PET-OMat-S (machine-learned potential) run on tetragonal MnFeNi2 intermetallic (I-4m2) finished: E_form = -0.01 eV per atom
DFT (PBEsol) run on monoclinic SiO2 (Cc), at 2 GPa (remark: doubtful) finished: m_h* (harmonic average over directions) = 2.696 mₑ
GLLB-SC run on ScTaO4 (I-4m2) finished: calculated min. direct gap = 5.459 eV
r2SCAN meta-GGA run on C15 ZrMo2 (Fd-3m), +0.8% biaxial strain in the (001) plane finished: volume = 18.4 Å³/atom; vs expt.: unstrained ZrMo2 (Fd-3m): volume 18.36 Å³/atom (diffraction)
PET-MAD-S 1.6 (machine-learned potential) run on Rh (Fm-3m) finished: bulk modulus = 238 GPa; vs expt.: bulk modulus 282 GPa (298 K)
SevenNet-l3i5 (machine-learned potential) run on trigonal Hf3AuZn2 intermetallic (P-3m1) finished: softest optical mode frequency at q = 0 (negative if unstable) = -25.29 cm^-1
PET-MAD-S 1.6 (machine-learned potential) run on PbSiCSn (P3m1) (remark: without LO-TO splitting) finished: highest Γ-point phonon frequency = 799 cm^-1
DFT (PBE) run on trigonal YbMg2SbBi (P3m1), -0.75% uniaxial strain along [0001] (remark: doubtful; 4f levels left out) finished: calculated band gap = 0.60 eV
DFT (PBE) run on MnVSi2 (P21) finished: calculated band gap = 0.00 eV
DFT (PBEsol) run on hexagonal scandium gallium nitride (Sc2GaN3) (P-6m2) finished: calculated min. direct gap = 0.838 eV
DFT-LDA run on tetragonal La2NiSiO6 (P4/mmm) finished: net spin moment = 0.05 Bohr magnetons per atom
DFT (PBE) run on monoclinic magnesium cadmium zinc oxide (Mg3CdZn2O6) (Cm), -1% biaxial strain in the (001) plane finished: volume = 12.9 Å³/atom